According to LDA, trigonal B3PAsSb [P3m1] has a compression modulus of 138 GPa.
At the TPSS level, WAl5 [P6322] shows a N(E) within ~0.4 eV of E_F of 0.172 states/eV per atom.
According to SevenNet-l3i5 (machine-learned potential), trigonal GeSi3O8 [P312] has a total-energy difference E − E(ordered P3) of -0.551 meV per atom.
At the PBEsol level, Li2TaVS6 [R3] shows an E_f of -0.89 eV atom⁻¹.
At the PBE level, hexagonal barium titanate [P6_3/mmc] (+2% uniaxial deformation along [0001]) shows an a of 5.738 angstrom, a lattice constant c of 14.33 angstrom, a mass per unit volume of 5.686 g/cm3, a mean nearest-neighbour distance of 2.165 angstrom, a d_min(O–first shell) of 1.978 angstrom and a distance from O to its farthest first-shell neighbor of 2.015 angstrom. Measurements on unstrained BaTiO3 (hexagonal, P63/mmc) find a = 5.74, c = 14.05 Å and a density of 5.806 g/cm³.
At the LDA level, tetragonal CuLiH2 [I-42d] (remark: doubtful) shows a direction-averaged hole mass m_h (harmonic mean) of 0.815 m0.
At the PBE level, δ-niobium nitride shows an isotropic Poisson ratio (VRH) of 0.312, an isotropic aggregate V_P of 7.696 km s⁻¹, an aggregate shear-wave velocity V_S of 4.023 km s⁻¹ and a Debye temperature derived from elastic moduli of 604.0 K. As measured, it has a Poisson's ratio of 0.26 (sound velocity) and a Debye temperature of 363 K (calorimetric, heat capacity). As measured, NbN (hexagonal epsilon-NbN, P63/mmc) has a longitudinal speed of sound of 8.77 km/s (ceramic, 300 K, ultrasonic interferometry) and a transverse speed of sound of 4.91 km/s (ceramic, 300 K, ultrasonic interferometry).
At the r2SCAN level, cubic YB6 (yttrium hexaboride) [Pm-3m] shows an average volume per atom of 9.8 Å^3/atom.
According to PET-MAD-S 1.6 (machine-learned potential), SrMg [Pm-3m] (at 1 GPa) has an average volume per atom of 35.5 Å^3/atom.
According to RPBE, monoclinic SnGe2SiO8 [P2/m] (remark: doubtful: it includes the strain energy of another functional's geometry) has an E_f of -1.55 eV atom⁻¹.
At the LDA (VWN) level, rhombohedral Al3In2As5 [R3m] (+3% biaxial strain parallel to (0001)) shows a theoretical minimum direct band gap of 0.438 eV.
At the PBEsol level, rhombohedral NbTaLi2O6 [R3] (-1% biaxial strain parallel to (0001)) shows an average volume per atom of 10.4 Å^3/atom.
According to PET-OMAD-S (machine-learned potential), trigonal Zn7CdS6Te2 [P3m1] (+1% biaxial strain parallel to (11-20)) has an average volume per atom of 22.2 Å^3/atom.
According to r2SCAN, a 2D sheet of SnO (tin monoxide) has an ionization potential of 5.32 eV.
According to PBE, monoclinic SiC (silicon carbide) [Pm] has an a of 4.808 angstrom, a length of lattice vector b of 2.699 angstrom, a lattice constant c of 6.908 angstrom, a mass per unit volume of 3.153 g/cm3, a mean nearest-neighbour distance of 1.751 angstrom and a cell angle beta (conventional cell) of 109.5 deg. Experimentally, SiC (phase not stated) has a density of 3.18 g/cm³ (ceramic, sintered).
At the PET-OMat-S (machine-learned potential) level, thiospinel Rh2CuS4 shows an E_f of -0.46 eV atom⁻¹.